Computed values

| Formula | Symmetry | System | Functional | Remark | Result | experimental value |
|---|---|---|---|---|---|---|
| alpha-lead(II) oxide | - | -1.5% biaxial strain in the (110) plane | HSE06 | - | theoretical band gap 1.73 eV | unstrained PbO (tetragonal alpha-PbO, P4/nmm): band gap 1.9 eV (optical measurement) |
| triclinic CaReBr$_{5}$Cl | P1 | - | rVV10 | not the ground state | energy of formation -1.27 eV per atom | - |
| KTlI2 | R3m | +1.5% uniaxial strain along [11-20] | PET-OMat-S (machine-learned potential) | - | lowest optical phonon at the zone centre (negative if imaginary) 33.60 cm⁻¹ | - |
| tetragonal SrNbNO$_{2}$ | P4mm | +4.5% shear strain between [100] and [001] | PET-OMAD-S (machine-learned potential) | - | energy relative to the unstrained cell 6.187 meV/atom; shear stress 3.219 GPa | - |
| trigonal In$_{2}$Bi$_{2}$Se$_{5}$ | P$\bar{3}$m1 | -3% biaxial strain in the (0001) plane | r2SCAN+D3(BJ) | - | volume 26.4 Å³ per atom | - |
| Cu2InAlO4 | C2/m | - | PBEsol | - | energy of formation -1.62 eV per atom | - |
| rhombohedral HfSi$_{5}$C$_{6}$ | R3 | - | GW (G0W0@PBE) | - | theoretical band gap 2.06 eV | - |
| orthorhombic Hg$_{4}$SeTe$_{3}$ | Amm2 | - | optB88-vdW | - | theoretical band gap 0.00 eV | - |
| Ag3CuCl4 | I-42m | - | SOGGA11-X | - | theoretical smallest direct gap 4.188 eV | - |
| monoclinic ZrScRh$_{10}$ | C2/m | -1.5% uniaxial strain along [100] | r2SCAN | - | theoretical band gap 0.00 eV | - |
| orthorhombic SrCuZn$_{2}$In | Imm2 | - | r2SCAN+SOC | - | theoretical band gap 0.00 eV | - |
| trigonal CaMn$_{2}$P$_{2}$ | P$\bar{3}$m1 | -1.5% uniaxial strain along [0001] | PBEsol+DMFT | - | theoretical band gap 0.00 eV | - |
| Pb2ZnI6 | P-31m | - | rev-vdW-DF2 | - | lowest optical phonon at the zone centre (negative if imaginary) 15.05 cm⁻¹ | - |
| ScTe | P63/mmc | at 1.5 GPa | LDA | - | density of states within about 0.2 eV of the Fermi level 0.507 states/eV per atom | - |
| tetragonal CaGa$_{3}$Al | I4mm | at 2 GPa | r2SCAN | - | density of states within about 0.2 eV of the Fermi level 0.169 states/eV per atom | - |
| Al4RhNi | I422 | - | PET-OMat-S (machine-learned potential) | - | energy of formation -0.57 eV per atom | - |